Computed values

* orthorhombic Cu3BaO4 (Cmmm): SevenNet-l3i5 (machine-learned potential) V/N 15.5 Å³/atom; vs experiment: volume 14.97 Å³/atom (diffraction)
* hexagonal Mn12Ho2P7 (P-6): GGA-PBE V/N 12.7 Å³/atom
* GeSi3O8 (Cmmm), +0.8% biaxial strain in the (001) plane: PET-OMAD-S+D3(BJ) (machine-learned potential) V/N 8.2 Å³/atom
* Ag5CdPb2 (Pmm2): PET-OMAD-S (machine-learned potential) V/N 20.2 Å³/atom
* orthorhombic WMoO5 (Amm2): PET-OMat-S (machine-learned potential) V/N 14.1 Å³/atom
* 4H-MnSrO3 (P6_3/mmc): GGA-PBEsol (remark: not the ground state) V/N 11.5 Å³/atom; vs experiment: volume 11.64 Å³/atom (diffraction)
* cubic AlRu2Mo (Fm-3m): GGA-PBEsol V/N 13.9 Å³/atom
* fluorite-type CoSi2 (Fm-3m): GGA-PBEsol V/N 12.6 Å³/atom; vs experiment: volume 12.87 Å³/atom (diffraction)
* monoclinic TiZr2GeO8 (Cm): GGA-PBEsol V/N 13.1 Å³/atom
* tetragonal Mn6Rb2O7 (P4_2/mnm): PBE+U V/N 15.3 Å³/atom
* tetragonal TiSnPb2O6 (P4/mmm): GGA-PBEsol V/N 12.8 Å³/atom
* Hf2VC3 (P2/m): PET-OMat-S (machine-learned potential) V/N 11.4 Å³/atom